DFT results

hexagonal manganese selenide [P6₃/mmc, No. 194], in the MnTe lattice by DFT-LDA => theoretical smallest direct gap 0.648 eV [measured: MnSe (F-43m): band gap = 3.4 eV (film)]
trigonal SrZn₂P₂ [P3̄m1, No. 164] by HSE06@PBE => theoretical band gap 1.5 eV [measured: band gap = 1.7 eV (powder, diffuse reflectance)]
β-K₂Hg₃Ge₂S₈, [001], [010] shear strain component = +3.38% by PBE0@PBE => theoretical smallest direct gap 3.719 eV
monoclinic CoPt₃Si₄ [Pm, No. 6], biaxially strained by +1.5% in the (001) plane, cell otherwise fixed by r²SCAN => density of states within about 0.2 eV of the Fermi level 0.266 states/eV per atom, energy relative to the unstrained cell 8.795 meV/atom, mean in-plane stress, positive in tension 6.393 GPa
Th2S3-type titanium(III) oxide [Pnma, No. 62], +2% biaxial strain parallel to (001) by GGA-PBE => longest distance from O to its first shell of neighbours 2.223 Å, strain normal to the (001) plane -1.476 %
monoclinic KLa₂TaO₆ [P2₁/c, No. 14] by optB88-vdW (remark: doubtful: it includes the strain energy of another functional's geometry) => formation energy -3.5 eV/atom
Pd4Pt2Si3 [Amm2] by r²SCAN => volume 14 Å³/atom
RbLaZr2O6 [Amm2], +2.4% biaxial strain in the (001) plane by GGA-PBE => theoretical smallest direct gap 3.539 eV
monoclinic Na₂CuSi₂O₆ [P2₁/c, No. 14] by SevenNet-0 (machine-learned potential) => bulk modulus 40 GPa
Al3B5N8 [P3m1], at 2 GPa by PBE+D3(BJ) => volume 10 Å³/atom
orthorhombic Ca₂CrSbO₅ [Ima2, No. 46] by PBE+U => lattice constant a 16.72 Å, lattice constant b 5.482 Å, lattice constant c 5.404 Å
orthorhombic SiGe [Pmma, No. 51] by GW (G₀W₀@PBE) => theoretical smallest direct gap 1.085 eV